{"formula": "tetragonal Li₂CP₂", "sg": "I4/mmm", "xc": "DFT (PBEsol)", "lowest optical phonon at the zone centre (negative if imaginary) [cm⁻¹]": 82.11}
{"formula": "tetragonal GaBP₂", "sg": "P4̄m2", "case": "(001) plane strained biaxially by -0.5%", "xc": "DFT (PBEsol)", "transverse speed of sound in a polycrystal [km/s]": 4.681, "elastic Debye temperature [K]": 620.3}
{"formula": "zinc-blende InP", "sg": "F-43m", "case": "+2.4% uniaxial strain along [111], other dimensions held", "xc": "mBJ", "hole mass (harmonic mean over directions) [m_e]": 0.241, "lab value": "unstrained InP (sphalerite, F-43m): hole mass 0.4 m_e"}
{"formula": "rhombohedral NaTlO₂", "sg": "R3̄m", "case": "(0001) plane strained biaxially by -1%", "xc": "DFT (PBEsol)", "energy relative to the unstrained cell [meV/atom]": 1.979, "mean in-plane stress, positive in tension [GPa]": -2.166}
{"formula": "rhombohedral Ta₂MoB₆", "sg": "R3̄m", "xc": "PET-OMAD-S (machine-learned potential)", "shear modulus (Hill average) [GPa]": 176.1, "Young's modulus (Hill average) [GPa]": 433.7, "highest zone-centre vibration of the computed cell [cm⁻¹]": 830.9, "Poisson's ratio (Hill average)": 0.232, "longitudinal speed of sound in a polycrystal [km/s]": 6.822, "transverse speed of sound in a polycrystal [km/s]": 4.031}
{"formula": "InAlN2", "sg": "R-3m", "xc": "DFT (PBEsol)", "lowest optical phonon at the zone centre (negative if imaginary) [cm⁻¹]": 184.9}
{"formula": "cubic CaCd₃O₄", "sg": "Pm3̄m", "xc": "PBE+D3", "remark": "doubtful: it includes the strain energy of another functional's geometry", "formation energy [eV per atom]": -1.57}
{"formula": "NaCl-type KH", "xc": "DFT (PBE)", "highest zone-centre vibration of the computed cell [cm⁻¹]": 642.8}
{"formula": "half-Heusler ScNiSb", "case": "(001) plane strained biaxially by +2.25%", "xc": "PET-OMAD-S+D3(BJ) (machine-learned potential)", "energy relative to the unstrained cell [meV/atom]": 12.73, "mean in-plane stress, positive in tension [GPa]": 4.968}
{"formula": "ilmenite-type MgSiO₃", "case": "under 9 GPa", "xc": "rigid-ion Morse (force field)", "volume [Å³ per atom]": 8.9, "lab value": "MgSiO3 (R-3) at ambient pressure: volume 8.75 Å³/atom (diffraction)"}
{"formula": "zinc-blende BeSe", "sg": "F-43m", "xc": "DFT (PBEsol)", "hole mass (harmonic mean over directions) [m_e]": 0.351, "shear modulus (Hill average) [GPa]": 53.67, "Young's modulus (Hill average) [GPa]": 131.4, "elastic constant C11 [GPa]": 130.9, "elastic constant C12 [GPa]": 53.79}
{"formula": "YPtSb", "sg": "F-43m", "xc": "PBE0", "calculated smallest direct gap [eV]": 1.426, "lab value": "band gap 0.16 eV (high-temperature resistivity)"}
{"formula": "trigonal Sc₂InN₃", "sg": "P3̄m1", "xc": "HSE06 hybrid DFT", "calculated smallest direct gap [eV]": 3.380}
{"formula": "A15 V₃Pt", "xc": "PET-OMAD-S (machine-learned potential)", "longitudinal speed of sound in a polycrystal [km/s]": 5.734, "transverse speed of sound in a polycrystal [km/s]": 3.042, "elastic Debye temperature [K]": 426.0}
{"formula": "rock-salt TiN", "sg": "Fm-3m", "xc": "DFT (PBE)", "volume [Å³ per atom]": 9.6, "lab value": "volume 9.49 Å³/atom (diffraction)"}
{"formula": "Heusler LuPd₂Pb", "xc": "PET-OMAD-S (machine-learned potential)", "volume [Å³ per atom]": 19.0}
{"formula": "tetragonal TiTa₂Ru₃", "sg": "P4/mmm", "xc": "r2SCAN meta-GGA", "volume [Å³ per atom]": 15.3}
{"formula": "rock-salt ScSb", "sg": "Fm-3m", "xc": "LAK", "density of states within about 0.4 eV of the Fermi level [states/eV per atom]": 0.151}
{"formula": "tetragonal TaMo₃", "sg": "P4/mmm", "xc": "PBE+SOC", "density of states within about 0.2 eV of the Fermi level [states/eV per atom]": 0.500, "mean Fermi velocity [10⁵ m/s]": 6.774}
{"formula": "ScInN2", "sg": "R-3m", "xc": "DFT (PBE)", "calculated band gap [eV]": 1.89}
{"formula": "tetragonal HfSnC₂", "sg": "P4̄m2", "xc": "DFT (PBEsol)", "volume [Å³ per atom]": 15.9}
{"formula": "cubic Li₄BrCl₃", "sg": "Pm3̄m", "xc": "PET-OMAD-S (machine-learned potential)", "bulk modulus [GPa]": 34}
{"formula": "gamma-TiAl", "sg": "P4/mmm", "case": "at 15 GPa", "xc": "DFT-LDA", "calculated band gap [eV]": 0.00, "lab value": "TiAl (phase not stated) at ambient pressure: band gap 0 eV (metallic, no gap)"}
{"formula": "β-Sn", "sg": "I4₁/amd", "case": "(001) plane strained biaxially by +3%", "xc": "DFT (PBEsol)", "remark": "without LO-TO splitting", "highest zone-center phonon frequency [cm⁻¹]": 110, "lab value": "unstrained Sn (β-Sn, I41/amd): highest zone-centre phonon 132.5 cm⁻¹ (Γ5 mode, neutron scattering)"}
{"formula": "rock-salt LaTe", "sg": "Fm-3m", "case": "at 1.5 GPa", "xc": "r2SCAN meta-GGA", "volume [Å³ per atom]": 33.4, "lab value": "LaTe (Fm-3m) at ambient pressure: volume 33.32 Å³/atom (diffraction)"}
{"formula": "cubic Li₂RhAl", "sg": "F4̄3m", "case": "lattice fixed to that of Li₂AgAl", "xc": "DFT-LDA", "remark": "without LO-TO splitting", "highest zone-center phonon frequency [cm⁻¹]": 393}
{"formula": "trigonal InGaAlN₃", "sg": "P3m1", "xc": "DFT (PBEsol)", "remark": "doubtful", "static dielectric constant": 11.4}
{"formula": "cubic AuIn₂", "sg": "Fm3̄m", "case": "(111)-plane biaxial strain: +3%, cell clamped out of plane", "xc": "DFT (PBEsol)", "lowest optical phonon at the zone centre (negative if imaginary) [cm⁻¹]": 99.28, "resistivity from phonons at 300 K (in the basal plane) [μΩ cm]": 8.736, "resistivity from phonons at 300 K (along c) [μΩ cm]": 8.671, "electron-phonon coupling constant λ": 0.416, "electrons' mean free path at 300 K [nm]": 14.04, "lab value": "unstrained AuIn2 (Fm-3m): resistivity 6.3 μΩ cm (273 K)"}
{"formula": "rhombohedral MgZnSe₂", "sg": "R3̄m", "case": "sheared by +1.12% between the [112̄0] and [0001] axes", "xc": "DFT (PBEsol)", "remark": "doubtful: the gap is so narrow that the bands may be inverted", "mean electron effective mass [electron masses]": 0.23}
{"formula": "AuCu3-type YIn3", "sg": "Pm-3m", "case": "-1.5% biaxial strain in the (001) plane", "xc": "PET-OMat-S (machine-learned potential)", "energy relative to the unstrained cell [meV/atom]": 2.033, "mean in-plane stress, positive in tension [GPa]": -0.956}
{"formula": "B1 NaBr", "case": "-1% strain applied along the [001] axis", "xc": "HSE06@PBE", "calculated smallest direct gap [eV]": 5.329, "lab value": "unstrained NaBr (Fm-3m): band gap 7.1 eV"}
{"formula": "rhombohedral CaCN₂", "sg": "R3̄m", "case": "+4.5% strain applied along the [0001] axis", "xc": "PET-OMat-S (machine-learned potential)", "volume [Å³ per atom]": 15.1, "lab value": "unstrained CaCN2 (R-3m): volume 14.54 Å³/atom (diffraction)"}